{"compound": "orthorhombic Ti₃Ir₂NiAl₂Si", "space_group": "No. 38", "method": "SevenNet-l3i5 (machine-learned potential)", "lowest zone-center optical phonon frequency (negative if imaginary) [cm-1]": 79.10}
{"compound": "SrTiH4", "space_group": "R-3m", "system": "at 2 GPa", "method": "HSE", "density of states N(E) averaged over approximately EF ± 0.2 eV [states/eV per atom]": 0.184}
{"compound": "UPSe", "space_group": "P4/nmm", "method": "SevenNet-l3i5 (machine-learned potential)", "elastic tensor component C11 [GPa]": 162.5, "elastic tensor component C12 [GPa]": 81.17, "elastic tensor component C13 [GPa]": 57.94, "elastic tensor component C33 [GPa]": 126.2, "elastic tensor component C44 [GPa]": -66.79}
{"compound": "tetragonal VCoGe₂", "space_group": "No. 129", "method": "HISS", "atomic volume [Å3/atom]": 13.1}
{"compound": "orthorhombic InSbSTe₂", "space_group": "No. 44", "method": "GGA-PBEsol", "computed Eg [eV]": 0.00}
{"compound": "monoclinic CdZnSiO₄", "space_group": "No. 10", "method": "HSE06+BSE", "589 nm reflectivity [%]": 12.22, "RI at 589 nm": 2.075}
{"compound": "tetragonal ZnV₂O₄", "space_group": "No. 141", "system": "+1% (100) biaxial strain", "method": "r²SCAN", "density of states N(E) averaged over approximately EF ± 0.4 eV [states/eV per atom]": 0.460, "maximum local spin moment [μB]": 1.745, "expt.": "unstrained ZnV2O4 (I41/amd): ordered moment = 0.65 μB (for V, 1.8 K, neutron powder diffraction)"}
{"compound": "CoPd4Zn", "space_group": "P4/mmm", "method": "GGA-PBEsol", "formation energy per atom [eV/atom]": -0.19}
{"compound": "tetragonal Pt₄Ni₃Sn", "space_group": "No. 139", "system": "NSP calculation", "method": "optPBE-vdW", "density of states N(E) averaged over approximately EF ± 0.4 eV [states/eV per atom]": 1.355}
{"compound": "tetragonal TiRu₂Ni", "space_group": "No. 123", "system": "lattice parameters set to WRu₂Ni values", "method": "MACE-MPA-0 (machine-learned potential)", "elastic tensor component C44 [GPa]": 125.0, "Poisson's ratio (Hill)": 0.344, "polycrystalline longitudinal sound velocity [km s⁻¹]": 5.199, "transverse elastic wave velocity in the polycrystal [km s⁻¹]": 2.536, "θD from the mean sound velocity [K]": 356.0}
{"compound": "ScSb3Se4Te2", "system": "sheet, +3% uniaxial strain in its plane, at right angles to a shortest lattice vector, other dimensions held", "method": "r²SCAN", "remark": "doubtful", "electron affinity [eV]": 4.82}
{"compound": "triclinic C₄H₈N₃O₄As", "space_group": "No. 1", "method": "rVV10", "remark": "doubtful", "electron band mass [m_e]": 4.56}
{"compound": "C4Br4S3", "space_group": "P-1", "system": "+1.5% biaxial strain in the (010) plane", "method": "rVV10", "remark": "doubtful", "directional harmonic mean hole mass ⟨1/mh*⟩⁻¹ [m_e]": 2.427}
{"compound": "monoclinic CoAsS", "space_group": "No. 14", "method": "r²SCAN", "atomic volume [Å3/atom]": 14.7, "expt.": "CoAsS (Pca21): volume = 14.51 Å³/atom (diffraction)"}
{"compound": "monoclinic Sn₂MnTe₄", "space_group": "No. 12", "system": "120° spiral magnetic order", "method": "HSE", "maximum local spin moment [μB]": 4.200}
{"compound": "tetragonal MgNi₂Ga", "space_group": "No. 123", "method": "SOGGA", "remark": "doubtful", "energy difference ΔE with respect to the Fm3̄m ordered configuration [meV/atom]": 6.306}